Simulation summary

## Sr₂CaO₃ in No. 164, -1.2% (0001) biaxial strain
GW (G₀W₀@PBE) results
calculated energy band gap: 5.18 eV

## LiBiO₃ in No. 167
PBE0@PBE results
calculated energy band gap: 2.38 eV
observed: LiBiO3 (Pccn): optical gap = 1.7 eV (diffuse reflectance)

## cubic perovskite SrNbO₃, (001)-plane biaxial strain: -2.25%, cell clamped out of plane
GGA-PBE results
calculated energy band gap: 0.00 eV

## ordered Mg₀.₂₅Zn₀.₇₅O in No. 8
HSE06@PBE results
calculated energy band gap: 3.13 eV
observed: Mg0.25Zn0.75O (alloy, wurtzite, P63mc): band gap = 3.8 eV (film, 300 K, optical absorption)

## fluorite-type NiSi₂, +1.5% [001]/[110] shear strain
revPBE results
calculated energy band gap: 0.00 eV

## WZrS₄ in No. 187, -1.5% (0001) biaxial strain
DFT-LDA results
calculated energy band gap: 0.00 eV

## 10H-ZnS, -0.8% (101̄0) biaxial strain
HSE06@PBE results
calculated energy band gap: 3.44 eV
observed: unstrained ZnS (sphalerite, F-43m): band gap = 3.6 eV (at Γ)

## CsScMo2O8 in P-3m1, +0.5% uniaxial strain along [1-100]
HSEsol results
calculated energy band gap: 5.07 eV